DFT results

GAM gives Ni3Pt4Cu in P4/mmm a magnetization M of 0.49 μB per atom. r²SCAN predicts that orthorhombic Fe$_{2}$Pd$_{3}$Pt$_{2}$Ni in Amm2 has a magnetization M of 1.04 μB per atom. rSCAN gives trigonal cesium hexafluororhenate(IV) in P$\bar{3}$m1 a magnetization M of 0.33 μB per atom. HSE12 gives rhombohedral Fe$_{3}$Cu$_{4}$ in R3 (remark: doubtful: the cells may be in different spin or electronic states, so their differences needn't come from the stated change) a magnetization M of 1.35 μB per atom. GGA-PBEsol gives rhombohedral MnCo$_{3}$ in R$\bar{3}$m (remark: doubtful) a magnetization M of 0.01 μB per atom. As measured, Co0.75Mn0.25 (alloy, Fm-3m) has a saturation moment per atom of 0.5 μB (magnetisation). r²SCAN gives RbMnBiCl6 in P312 a magnetization M of 0.56 μB per atom. HSE gives orthorhombic HMnOI in Pmc2$_{1}$ ((010) plane strained biaxially by -3%) a magnetization M of 0.00 μB per atom. BEEF-vdW gives SrCoPdO6 in P-31m (remark: doubtful: a missing or small moment may come from starting with too little spin, or none) a magnetization M of 0.22 μB per atom. HSE gives RuAl4Ni5 in P3m1 a magnetization M of 0.33 μB per atom. PBEsol+SOC predicts that tetragonal Co$_{4}$Rh in I4/m has a magnetization M of 1.48 μB per atom. GGA-PBEsol predicts that monoclinic CrBi$_{4}$Te$_{7}$ in C2/m has a magnetization M of 0.33 μB per atom. LDA+SOC gives trigonal Cs$_{2}$MoI$_{3}$Br$_{3}$ in P$\bar{3}$m1 a magnetization M of 0.22 μB per atom. GGA-PBEsol predicts that Sr2ErPt4Al3 in P-4m2 has a magnetization M of 0.26 μB per atom. r²SCAN predicts that Cs2LiCrBr6 in P-3m1 (spins up-up-down) has a magnetization M of 0.10 μB per atom. r²SCAN predicts that triclinic La$_{3}$CrReO$_{9}$ in P$\bar{1}$ has a magnetization M of 0.00 μB per atom. HSE predicts that Cs2KTbCl6 in Fm-3m has a magnetization M of 0.60 μB per atom. TPSSh predicts that PbMnCdF6 in P312 has a magnetization M of 0.56 μB per atom. HSE06+D3(BJ) gives trigonal VZrPt$_{2}$S$_{8}$ in P3m1 (at p = 1 GPa) a magnetization M of 0.09 μB per atom. PBEsol+SOC predicts that Sr2CoPd3Ga4 in P-4m2 has a magnetization M of 0.06 μB per atom. AM05 predicts that trigonal Sr$_{3}$MgFe$_{2}$O$_{9}$ in P3m1 has a magnetization M of 0.00 μB per atom. DFT-LDA predicts that tetragonal CaFe$_{2}$B$_{2}$ in I4/mmm has a magnetization M of 0.00 μB per atom. r2SCAN+rVV10 predicts that orthorhombic Mo$_{3}$VTe$_{8}$ in Pmm2 has a magnetization M of 0.07 μB per atom. r²SCAN predicts that monoclinic MnHgF$_{2}$ in C2/m ((001) plane strained biaxially by +3%) has a magnetization M of 0.00 μB per atom. DFT-LDA predicts that monoclinic CoNiCu$_{3}$ in Cm (sheared by +5.4% between the [001] and [010] axes) has a magnetization M of 0.39 μB per atom. GGA-PBEsol gives orthorhombic MnFe$_{2}$Pd$_{2}$Ni$_{7}$ in Pmm2 ((001) plane strained biaxially by +1.5%) a magnetization M of 1.19 μB per atom. BEEF-vdW predicts that Pd4CoCu3O8 in R-3m has a magnetization M of 0.12 μB per atom. WC predicts that L12 Fe$_{3}$Ga (-2.25% strain applied along the [111] axis) has a magnetization M of 1.67 μB per atom. PBEsol+SOC gives cubic CoIrAl in F$\bar{4}$3m (ferromagnetic alignment) a magnetization M of 0.71 μB per atom. r²SCAN predicts that tetragonal Fe$_{6}$MnGe in P4/mmm has a magnetization M of 2.13 μB per atom. HISS gives hexagonal Mn$_{6}$NiBi$_{2}$ in P$\bar{6}$2m (remark: doubtful) a magnetization M of 0.05 μB per atom. PBE0-1/3 predicts that orthorhombic vanadium monotelluride in Cmcm has a magnetization M of 0.00 μB per atom. WC gives orthorhombic UAu$_{2}$ in Cmmm a magnetization M of 0.00 μB per atom.